Calculated properties

K₃SH [#221]; r2SCAN; V/N 25.5 A^3/atom
wurtzite gallium phosphide, biaxial ε_∥ = +3%, (112̄0) plane; LDA; V/N 20.9 A^3/atom [lab value: unstrained GaP (F-43m): volume = 20.24 Å³/atom (diffraction)]
SnGe₈Pb₃ [#25], under an applied pressure of 0.5 GPa; LDA; V/N 27.4 A^3/atom
TiNbCu2 [P4/mmm]; PBEsol; V/N 14.0 A^3/atom